DFT results

Within PBEsol, W2GeSi3 in P4mm is found to have a c33 of 503.2 GPa, a c44 of 197.3 GPa, a directionally averaged bare plasma frequency of 2.772 eV, an intraband plasma energy for polarisation parallel to the basal plane of 2.608 eV, an ωp ∥ c of 3.072 eV and a directionally averaged resistivity–mean free path product of 44.99 10⁻¹⁶ Ω m². Within revTPSS, tetragonal platinum(II) sulfide (uniaxial strain ∥ [001]: -1.5%) is found to have a volume per atom of 19 Å³ per atom. In the lab, unstrained PtS (P42/mmc) shows a volume of 18.36 Å³/atom (diffraction). zinc-blende beryllium selenide in F4̄3m was studied in PBEsol, where its average lattice thermal conductivity at 300 K equals 110.6 W m-1 K-1 and its mean κ_lat of the monoisotopic crystal at T = 300 K equals 267.8 W m-1 K-1. Within PBE, zinc-blende GaSb in F-43m (+0.75% biaxial strain in the (110) plane) is found to have a volume per atom of 31 Å³ per atom. Cu₃TaSe₄ (copper tantalum selenide) in P4̄3m was studied in PET-OMAD-S (machine-learned potential), where its volume per atom equals 22 Å³ per atom. Ga1 N4 Sc2 Y1 in Cmmm was studied in PBEsol, where its calculated minimum direct band gap equals 0.402 eV. Within PET-OMat-S (machine-learned potential), cubic double perovskite barium zinc tungstate (pressure: 2 GPa) is found to have an average lattice thermal conductivity at 300 K of 3.913 W m-1 K-1 and a mean κ_lat of the monoisotopic crystal at T = 300 K of 3.942 W m-1 K-1. Within PBEsol, ordered Sc₀.₅Al₀.₅N in P3m1 ((0001) plane strained biaxially by +0.8%) is found to have an a of 3.352 Å, a c-axis length of 5.035 Å, a mass density of 3.387 g/cm^3, a mean nearest-neighbor separation of 1.943 Å, a shortest bond length from N to its first coordination sphere of 1.885 Å and a maximum first-shell bond length around nitrogen of 2.147 Å. Within PBEsol, Heusler LiPd₂Ge in Fm3̄m (uniaxial strain ∥ [001]: -1%) is found to have a density of states within about 0.2 eV of the Fermi energy of 0.447 states/eV per atom, a Fermi-surface average of vF of 7.106 10⁵ m/s, a directionally averaged bare plasma frequency of 7.015 eV, an intraband plasma energy for polarisation parallel to the basal plane of 7.123 eV, an ωp ∥ c of 6.795 eV and a directionally averaged resistivity–mean free path product of 7.813 10⁻¹⁶ Ω m². Within PBEsol, ordered BaTe₀.₇₅Se₀.₂₅ in Pm3̄m is found to have a formation enthalpy of -1.8 eV/atom. zinc-blende indium phosphide ((001) plane strained biaxially by -1.5%) was studied in LDA, where its direction-averaged hole mass mh (harmonic mean) equals 0.093 m0. When unstrained InP (F-43m) is measured, the hole mass is 0.4 m_e (averaged). O1 S1 Zn2 in P4̄m2 was studied in r²SCAN, where its volume per atom equals 15 Å³ per atom.